DFT results

Sr2AgHgSnBi (P3m1), (01-12) surface; r2SCAN+rVV10; surface formation energy 0.8 J m⁻²
monoclinic Bi4Al3Ta3 (#12); r2SCAN+rVV10; E_form -0.1 eV/atom
InSnSiSb (Pc); r2SCAN+rVV10; E_form -0.1 eV/atom
monoclinic Sr2TeO5 (#12), spin-unpolarized; r²SCAN; E_form -2.3 eV/atom
Bi2O3 (P-421c), (110) surface; r²SCAN; surface formation energy 0.4 J m⁻²
hexagonal Ga2Fe3Hf3Ge (#189); r²SCAN; cell volume per atom 16 A^3/atom
DyFe3Co2 (P6/mmm), compare: mixture; RPBE (remark: 4f levels left out); GGA-RPBE atomic volume 14.87 A^3/atom; RPBE enthalpy of formation ΔHf at 0 K -0.109 eV/atom
Cr6C (P4/mmm); r²SCAN; net magnetization 0.2 Bohr magnetons per atom
orthorhombic Co2Sb2O5 (#58); r2SCAN+U+rVV10; cell volume per atom 14 A^3/atom
Zr(HPO4)F2 (P-1); r2SCAN+rVV10; G 17 GPa; elastic modulus (E) 43 GPa
SmMn2Ge2 (I4/mmm); r²SCAN (remark: 4f moments left out); net magnetization 0.0 Bohr magnetons per atom [experiment: saturation moment per atom = 0.68 μB (powder, 1.5 K, magnetisation to 7 T)]
rhombohedral SnCoF7 (#148); r2SCAN+U+rVV10; calculated energy band gap 2.8 eV
CuFeRh2O5 (P-6m2); r2SCAN+U; E(lowest collinear) − E(spin spiral) 18.2 meV per magnetic atom; turn angle per unit length of the magnetic spiral 756 ° per nm; spin-spiral period length 2π/q 5 angstrom; deviation from collinearity of the nearest mutually rotated spins in the spin spiral 60 °
ZnMoO4 (P2/c); AFQMC on cohesion (against r2SCAN); ΔE_coh (AFQMC − DFT) -0.02 eV/atom
CuOs3O8 (Cmmm); r2SCAN+U; cell volume per atom 11 A^3/atom
orthorhombic TaY2O5 (#62); r²SCAN; net magnetization 0.0 Bohr magnetons per atom